DFT results

(100) CrBO4 surface in I-4, 4.6-Å-thick slab by GGA-PBEsol -> EA 6.26 eV
potassium tungsten oxide (K2W2O7) in P21/c, (010)-oriented surface, 6.9-Å-thick slab by DFT-LDA -> EA 3.79 eV
tetragonal scheelite BiVO4 in I41/a, (101) surface, 14.0 Å film by HISS -> EA 3.13 eV
tin sulfide (SnS) in I4/m, (100)-oriented surface, 5.5-Å-thick slab by r2SCAN+rVV10 -> EA 3.80 eV; vs experimental value: SnS (orthorhombic (GeS-type, Pnma)): electron affinity = 3.78 eV ((100) face, photoemission plus optical absorption)
rubidium barium bromide (RbBaBr3) in Pmmn, (100)-oriented surface, 12.2-Å-thick slab by GGA-PBEsol -> EA 1.46 eV
(100) CuHg2BS4 surface in I-4, 5.4-Å-thick slab by HSE12+SOC -> EA 3.01 eV
(100) Cd3Zn3S4Se2 surface in C2, 12.1-Å-thick slab by rev-vdW-DF2 -> EA 4.46 eV
(110) CuAsO4 surface in I41md, 4.5-Å-thick slab by v2-sregTM -> EA 7.27 eV
MgCdZn2Se4 in Cm, (010) surface, 10.3 Å film by r²SCAN -> EA 3.74 eV
Sn3S4Se2 in R3, ultrathin sheet, N = 2 layers by HSE06+D3 (remark: doubtful) -> EA 4.83 eV
mercury tin selenide (HgSnSe) in P3m1, (11-20)-oriented surface, 10.3-Å-thick slab by rSCAN -> EA 3.73 eV
SrAsH in P21/m, (110) surface, 12.6 Å film by GGA-PBEsol -> EA 2.99 eV
Ca4MgTe5 in R-3m, (11-20) surface, 6.6 Å film by HSE -> EA 2.85 eV
(001) NiSiO3 surface in C2/c, 9.7-Å-thick slab by r2SCAN+rVV10 (remark: doubtful: the cells may differ in a second way, such as a distortion that only some of them made, so their differences needn't come from the stated change) -> EA 5.20 eV
(101) Cs2RuO2Cl4 surface in I4/mmm, 11.6-Å-thick slab by GGA-PBEsol -> EA 4.61 eV
potassium sodium niobium oxide (K2NaNbO4) in I-4, (100)-oriented surface, 11.4-Å-thick slab by HSE -> EA 1.26 eV
(100) α-ThCl4 surface, 12.9-Å-thick slab by HISS -> EA 3.55 eV
Ca2CdI6 in C2/m, sheet, 3 layers by DFT-LDA -> EA 4.33 eV
barium aluminum tin hydride (BaAlSnH) in P3m1, (11-20)-oriented surface, 6.9-Å-thick slab by mTASK -> EA 2.76 eV
indium gallium arsenide (In4GaAs5) in R3m, (11-20)-oriented surface, 8.5-Å-thick slab by r²SCAN -> EA 3.95 eV
magnesium cadmium mercury telluride (MgCdHg2Te4) in R3m, (11-20)-oriented surface, 11.5-Å-thick slab by GGA-PBEsol -> EA 4.20 eV
(010) Cd3Se2Te surface in Cc, 7.6-Å-thick slab by r²SCAN -> EA 4.07 eV
Na4BaAs2 in R-3m, (10-11) surface, 12.8 Å film by HSEsol -> EA 1.79 eV
WMoS2Te2, Se dopant on a S site (Se(S)) (next to 1 Mo and 2 W) in a sheet, 1 of 12 replaced by GGA-PBEsol (remark: doubtful) -> EA 3.28 eV
H2P2ZrO6, N dopant on an O site (N(O)) in a sheet, 1 of 18 replaced by HSE (remark: doubtful) -> EA 4.26 eV
Ga2TeSe, sheet by vdW-DF-cx -> EA 3.76 eV
(11-20) Al2AsSb surface in P3m1, 6.3-Å-thick slab by vdW-DF3-opt1 -> EA 4.60 eV
cadmium tin selenide (CdSn3Se4) in R-3m, (10-10)-oriented surface, 4.8-Å-thick slab by HSE -> EA 3.89 eV
Be2SnSiP4 in I-4, (100) surface, 10.5 Å film by r²SCAN -> EA 5.03 eV
TiSnS3Se in Cm, sheet, 1 layer by r²SCAN (remark: doubtful) -> EA 6.34 eV
MgZnS2 in Pnma, (010) surface, 5.5 Å film by HISS -> EA 3.12 eV
(001) IrAsTe surface in P21/c, 15.5-Å-thick slab by LAK -> EA 4.47 eV